Calculated properties

When AsS3 (I213) is calculated with r²SCAN+rVV10, without spin-orbit coupling, at 300 K, the DOS effective mass of electrons mde is 6.99 m_0 and the m*_DOS,h is 5.32 m_0.
We ran r²SCAN+rVV10 on the (0001) surface of CsHf₂Zr₂N₅ (P6₃/mmc, no. 194) and found that its work function is 2.3 eV.
When SrLa₁₆Au₂₄Al₇ (Cm, no. 8) is calculated with r²SCAN, the crystallographic density Dx is 10.21 g cm⁻³, the E_compound − E_competing phases is 39 meV per atom, the E_coh per atom is 4.42 eV atom⁻¹ and the N(EF) is 0.62 per eV per atom.
We ran HSE on LuSbBr₃ (P-3, no. 147) and found that its calculated minimum direct energy gap is 1.45 eV and its calculated Eg (with SOC) is 1.14 eV.
We ran the study of adsorption in HSE06+D4 (starting from r²SCAN's structures) on the (1 1 1) surface of cuprite red copper oxide and found that its energy of adsorption of CO from the D4-corrected HSE06 hybrid functional is -1.47 eV, its energy of adsorption of H₂O from the D4-corrected HSE06 hybrid functional is -1.07 eV and its adsorption energy of CO relative to that of H₂O at the HSE06-D4 level is -0.40 eV.
We ran GGA-PBEsol on Ti₂PbB₂ (P-6m2, no. 187) and found that its crystallographic density Dx is 8.27 g cm⁻³, its E_compound − E_competing phases is 7 meV per atom and its N(EF) is 0.42 per eV per atom.
In experiments on TaNiB2 (Pnma), the volume is 9.58 Å³/atom (diffraction). When TaNiB₂ (I4₁/amd, no. 141) is calculated with r²SCAN, the atomic volume is 9 Å^3/atom.
When FeNiSi4 (P4/mmm) is calculated with r²SCAN, the crystallographic density Dx is 4.97 g cm⁻³, the E_compound − E_competing phases is 133 meV per atom, the E_coh per atom is 4.85 eV atom⁻¹ and the N(EF) is 0.18 per eV per atom.
When AgBiO₂ (C2/c, no. 15) is calculated with HSE06 with spin-orbit coupling, the HSE06 direct–fundamental gap difference including SOC is 0.00 eV and the HSE06 energy gap without minus with spin-orbit interaction is 0.05 eV.
We ran r²SCAN+U on Cu₃Mg₁₆O₁₉ (P1, no. 1) and found that its shear modulus is 116 GPa and its E is 284 GPa.
We ran r²SCAN on TiSnO₄ (Cmmm, no. 65) and found that its atomic volume is 11 Å^3/atom.
When Ta₆Ni₁₆Ge₇ (Fm-3m, no. 225) is calculated with r²SCAN, the B0 is 228 GPa.
We ran the study of a defect (r²SCAN, against HSE06's band edges, with one trapped carrier's self-interaction removed) on Li on Be's site in BeO (R3m) and found that its defect formation energy (DFE) with EF at the center of the band gap, under defect-favoring growth conditions is -1.22 eV.
In the lab, Ni3Se4 (C2/m) shows a volume of 16.79 Å³/atom (diffraction). When trüstedtite (trinickel tetraselenide) is calculated with r²SCAN, the atomic volume is 18 Å^3/atom.
We ran DD-r²SCANH with spin-orbit coupling on Fr₂Si₄O₉ (P6₃/m, no. 176) and found that its calculated E_gap is 8.4 eV.
When the (10-19) surface of Ta₁₃VB₄C₁₂ (P-3m1, no. 164) is calculated with r²SCAN, the surface energy σ is 1.8 J/m^2.
When Ga₂Zr₇N₇ (P4/nmm, no. 129) is calculated with LDA, the B0 is 202 GPa.
When CsTi3Bi3 (C2/m) is calculated with r²SCAN+rVV10, the atomic volume is 28 Å^3/atom.
When the (10-11) surface of NiPd₂Te₂ (P321, no. 150) (no spin) is calculated with r²SCAN, the work function is 4.7 eV.
When Ag₁₅Al₇Cm[BO₃(OH)](BO₄)₇ (P1, no. 1) is calculated with r²SCAN, the atomic volume is 11 Å^3/atom.
When Nb₃TeS₃ (P6₃/m, no. 176) is calculated with r²SCAN+rVV10, the atomic volume is 22 Å^3/atom.
When GeMoO4 (P21212) is calculated with r²SCAN+U, the crystallographic density Dx is 6.24 g cm⁻³ and the E_compound − E_competing phases is 84 meV per atom.
When rutile palladium difluoride (P4₂/mnm, no. 136) is calculated with HSE, the maximum local moment m_max is 1.44 μ_B, the volume magnetization μ0M is 0.00 T and the E(lowest non-FM order) − E(FM) is -75 meV per magnetic atom.
When Mg₂HgTe₃ (Cmc2₁, no. 36) is calculated with HSE, the calculated minimum direct energy gap is 2.19 eV.
We ran r²SCAN on LiRh₃Ga₂ (P-3m1, no. 164) and found that its atomic volume is 13 Å^3/atom.
We ran r²SCAN on the (101) surface of ZnBeScAlO5 (Pbam) and found that its surface energy σ is 1.3 J/m^2.
Experimentally, Ba2SnSe3F2 (orthorhombic) has a band gap of 2.49 eV. We ran r²SCAN+rVV10 on Ba₂SnSe₃F₂ (Pnma, no. 62) and found that its calculated E_gap is 2.2 eV.
When ScGa₃Al₂ (P-4m2, no. 115) is calculated with r²SCAN, the crystallographic density Dx is 4.74 g cm⁻³, the E_compound − E_competing phases is 111 meV per atom, the E_coh per atom is 3.52 eV atom⁻¹ and the N(EF) is 0.54 per eV per atom.
We ran r²SCAN+rVV10 on RaBa(O2)2 (P4/nmm) and found that its magnetic moment per atom is 0.0 μB/atom.
We ran r²SCAN on YHfAg₆ (P4mm, no. 99) and found that its E_form is -0.1 eV atom⁻¹.
We ran r²SCAN on Zr₅ZnSn₃ (Pnma, no. 62) and found that its magnetic moment per atom is 0.0 μB/atom.
We ran r²SCAN on ReRuB₃ (P6₃mc, no. 186) and found that its shear modulus is 236 GPa and its E is 573 GPa.